Calculated properties

Formula & Space group & System & Method & Remark & Result & lab value \\
\hline
Sc2S3 (scandium(III) sulfide) & P-1, #2 & I-on-S substitution (site 2 of 6), 1 in every 24 substituted & HSE06 & - & theoretical widest gap near the Fermi level 2.122 eV; theoretical gap between filled and empty levels 0.000 eV & undoped Sc2S3 (Fddd): band gap 2.8 eV \\
SnGe13 & Imm2 & neutral Sn-on-Ge antisite (site 6 of 7), 28-atom cell & HSE06 & - & density of states within about 0.4 eV of the Fermi level 0.011 states/eV per atom & - \\
Ta8Zn & I4/mmm, #139 & (100) slab, t_film = 9.6 Å & r2SCAN+SOC & doubtful: it includes the strain energy of another functional's geometry & surface energy 2.98 J/m² & - \\
TiAg2Al & P4/mmm, #123 & (110) slab, t_film = 8.4 Å & HSE06 & - & magnetic moment 0.39 μB per atom & - \\
Hg6Cd2Se3STe4 & Pm, #6 & - & Stillinger-Weber (force field) & - & bulk modulus 47 GPa & - \\
Hf2Ru6C & Fm-3m, #225 & neutral Hf-site vacancy, 36-atom supercell, referenced to the pure elements & HSE06 & doubtful: it includes the strain energy of another functional's geometry & formation energy 7.13 eV & - \\
chalcopyrite CdGeAs2 & I-42d & Ag substituting for Ge, 1 in 8 & GGA-PBEsol & - & substitution energy 1.76 eV & - \\
SrNi4Ga2 & I4/mcm, #140 & (101) slab, t_film = 7.9 Å & r2SCAN+rVV10 & - & density of states within about 0.2 eV of the Fermi level 0.751 states/eV per atom & - \\
CdZn3Se2Te2 & R3m, #160 & (11-20) slab, t_film = 4.2 Å & HISS & - & theoretical band gap 3.42 eV & - \\
Zr3Ti3GaSb2 & P-62m, #189 & neutral Zr-site vacancy, 27-atom supercell, referenced to the pure elements & HSE06 & doubtful: it includes the strain energy of another functional's geometry & formation energy 3.57 eV & - \\
TmAu2 & I4/mmm, #139 & - & GGA-PBEsol & - & volume 20.1 Å³ per atom & volume 19.69 Å³/atom (diffraction) \\
Au6CuSn12 & R-3, #148 & (0001) slab, t_film = 7.6 Å & r2SCAN+rVV10 & - & surface energy 0.59 J/m² & - \\
Cd2SeTe & P4/nmm, #129 & (100) slab, t_film = 8.3 Å & r²SCAN & - & mean distance to the nearest neighbour 2.644 Å; distance between the film's outermost nuclei 8.231 Å; shortest distance between two atoms 2.579 Å & - \\
Ba2NiN2 & I4/mmm, #139 & - & optB86b-vdW+U & - & magnetic moment 0.40 μB per atom & - \\
YCoGe2 & Cmcm, #63 & (100) slab, t_film = 10.2 Å & r²SCAN & - & work function 4.18 eV & - \\
Al2Se2Te & I41md & - & HSE06 & - & electron effective mass 0.41 electron masses & - \\
NbRh2Al3 & P4/mmm, #123 & - & PET-OMat-S (machine-learned potential) & - & lowest optical phonon at the zone centre (negative if imaginary) 106.7 cm⁻¹ & - \\
Ti5Ge2Sb & I4/mcm, #140 & neutral Ti interstitial, 32-atom supercell, referenced to the pure elements & GGA-PBEsol & doubtful: it relaxed to a cell whose proportions differ from the given one's by over 8% & formation energy 3.07 eV & - \\
Bi2SSe2 & R3m, #160 & 2D slab, 3-layer & HSE06+D3 & doubtful & ionization energy 6.72 eV & - \\
BaSrMgS2I2 & I4mm & - & GGA-PBEsol & - & hole mass (harmonic mean over directions) 0.799 m_e; shear modulus (Hill average) 19.23 GPa; Young's modulus (Hill average) 49.12 GPa; highest zone-centre vibration of the computed cell 383.1 cm⁻¹; energy of mixing from Ba2MgS2I2 and Sr2MgS2I2 in the I4/mmm structure 0.953 meV/atom; Poisson's ratio (Hill average) 0.278 & - \\
RbLiZnO2 & I-4m2, #119 & Cd-on-Li substitution, 1 in every 5 substituted & r²SCAN & - & lattice constant a 3.579 Å; lattice constant c 11.79 Å; mean distance from the doped site to its 4 nearest neighbours 2.239 Å; change in volume per atom 8.003 % & - \\
Ga2Al2PAs3 & Pmm2 & - & PET-OMat-S (machine-learned potential) & - & bulk modulus 67 GPa & - \\
inverse Heusler Fe2CoSi & F-43m, #216 & - & GGA-PBEsol & - & density of states within about 0.4 eV of the Fermi level 0.582 states/eV per atom; spin polarisation near the Fermi level 8.41 %; largest spin moment on one atom 2.615 μB & - \\
Mn4GeS8 & R-3m, #166 & neutral interstitial N, 26-atom supercell & GGA-PBEsol & doubtful & density of states within about 0.4 eV of the Fermi level 0.485 states/eV per atom; spin polarisation near the Fermi level -4.85 %; net spin moment of the cell 9.504 μB; largest spin moment on one atom 2.464 μB & - \\
eta-carbide-type Ti3Cu3O & - & - & GGA-PBEsol & - & density of states within about 0.4 eV of the Fermi level 0.887 states/eV per atom & - \\
AuSn3 & C2, #5 & neutral Au interstitial, 32-atom supercell & GGA-PBEsol & - & density of states within about 0.4 eV of the Fermi level 0.424 states/eV per atom & - \\
NbCr2Se6 & C2/m & sheet, 1 layer & HSE06 & - & theoretical band gap 0.00 eV & - \\
BaGaAlS4 & P4/nbm, #125 & - & r²SCAN & - & theoretical widest gap near the Fermi level 3.192 eV; theoretical gap between filled and empty levels 3.192 eV & - \\
VRuNiGa & I-4m2, #119 & - & MACE-MPA-0 (machine-learned potential) & without LO-TO splitting & highest zone-center phonon 218 cm⁻¹ & - \\
Fe4CoPt3 & I4/mmm, #139 & - & GGA-PBEsol & - & theoretical band gap 0.00 eV & - \\
MgRh2Zn3Si2 & P3m1, #156 & neutral Zn-site vacancy (next to 4 Rh, 3 Si and 4 Zn), 32-atom supercell, referenced to the pure elements & GGA-PBEsol & - & formation energy 1.52 eV & - \\
hexagonal GeSb4Te7 & P-3m1 & Nb substituting for Sb (site 2 of 2), 1 in 16 & HSE06 & - & net spin moment of the cell 2 μB; largest spin moment on one atom 1.540 μB & - \\